DFT results

orthorhombic Sb2Se3 (space group Pnma, #62), free-standing 2D crystal, 1 monolayer by PBE+D3(BJ) -> cleavage energy Ecl 0.55 J m-2
Hf2GaSi (space group Pmn21) by PET-OMat-S (machine-learned potential) (remark: without LO-TO splitting) -> ω_max(Γ) 358 1/cm
In4Ga2Se5S, free-standing 2D crystal by PBEsol (remark: doubtful) -> VBM depth below vacuum 5.99 eV
diamond cubic Si (space group Fd-3m, #227), (111) face, H-passivated thin film, t = 12.6 Å by PBE -> calculated bandgap energy 1.00 eV; vs lab value: bulk Si (diamond cubic, Fd-3m): band gap = 1.12 eV (300 K, absorptance spectroscopy with Tauc analysis)
orthorhombic PbTi3O8 (space group Cmmm, #65) by GFN1-xTB (tight binding) -> calculated max. energy gap near EF 1.481 eV, calculated HOMO-LUMO gap 1.481 eV
orthorhombic Ni2GeSi (space group Pmn21, #31), (100) face, 10.2 Å slab by SevenNet-l3i5 (machine-learned potential) -> surface energy σ 1.40 J m-2
α-Ga2O3, (0001) face, 6.7 Å slab by rVV10 -> VBM depth below vacuum 7.35 eV
alpha′-CoFe, Cu_Co defect, 1 in every 16 substituted by PBEsol -> M_tot per cell 70.35 Bohr magnetons, largest single-site spin moment (m_max) 2.754 Bohr magnetons